Computed values

Within HSE06@PBE, Os$_2$P$_2$NCl [Pc, #7] is found to have a calculated smallest direct gap of 1.146 eV.

An atomically thin sheet of Sc$_2$Se$_2$Te [R$\bar{3}$m, #166] (1 layer) was studied in DFT-HSE06, where its calculated smallest direct gap equals 2.347 eV.

ordered Hf$_{0.5}$Zr$_{0.5}$O$_2$ [P2$_1$/m, #11] was studied in PBE0@PBE, where its calculated smallest direct gap equals 7.072 eV.

Within PBE+D3, a sheet of CdSnS2 [R3m] (2 layers) is found to have a calculated smallest direct gap of 0.521 eV.

An atomically thin sheet of ordered GeS$_{0.5}$Se$_{0.5}$ [P2$_1$/m, #11] (1 layer) was studied in WC, where its calculated smallest direct gap equals 1.331 eV. As measured, bulk GeS0.5Se0.5 (alloy, Pnma) has a smallest direct gap of 1.38 eV (polarised absorption and photoreflectance).

the ordered Sn$_{0.5}$Ge$_{0.5}$O$_2$(001) surface [P2$_1$/c, #14] (7.4 Å film) was studied in DFT-PBEsol, where its calculated smallest direct gap equals 0.961 eV.

ordered Cd$_{0.25}$Zn$_{0.75}$S [P3m1, #156] was studied in PBE+D3(BJ), where its calculated smallest direct gap equals 1.694 eV. Experimentally, Cd0.25Zn0.75S (alloy, P63mc) has a band gap of 3.2 eV (film, optical absorption).

WSeTe [P$\bar{3}$m1, #164] was studied in HSE06@PBE, where its calculated smallest direct gap equals 1.873 eV.

An atomically thin sheet of ordered InSe$_{0.5}$S$_{0.5}$ [R3m, #160] (3 layers) was studied in DFT (LDA), where its calculated smallest direct gap equals 0.811 eV.

Within HSE03, the NaAs(100) surface [P2$_1$2$_1$2$_1$, #19] (14.8 Å film) (remark: doubtful: the gap is so narrow that the bands may be crossed or inverted) is found to have a calculated smallest direct gap of 0.093 eV.

the SrFe$_2$As$_2$(101) surface [I4/mmm, #139] (3.8 Å film) was studied in DFT-PBE (remark: doubtful), where its calculated smallest direct gap equals 0.295 eV.

Within DFT-PBEsol, the tetragonal SiS$_2$(110) surface [I$\bar{4}$2d, #122] (5.7 Å film) is found to have a calculated smallest direct gap of 2.138 eV.

Within DFT-PBEsol, an atomically thin sheet of PbSe [Cmcm, #63] (1 layer) is found to have a calculated smallest direct gap of 1.290 eV. In the lab, bulk PbSe (rocksalt, Fm-3m) shows a smallest direct gap of 0.29 eV (300 K).

Within PBE+D3(BJ), an atomically thin sheet of ordered GaTeCl$_{0.5}$I$_{0.5}$ [P2/m, #10] (4 layers) is found to have a calculated smallest direct gap of 1.564 eV.

An atomically thin sheet of ordered W$_{0.5}$Mo$_{0.5}$Te$_2$ [Cm, #8] (2 layers) was studied in HSE06@PBE, where its calculated smallest direct gap equals 1.533 eV.

Within r²SCAN+D3(BJ), the KLaHf$_2$O$_6$(100) surface [I$\bar{4}$2m, #121] (8.5 Å film) is found to have a calculated smallest direct gap of 4.198 eV.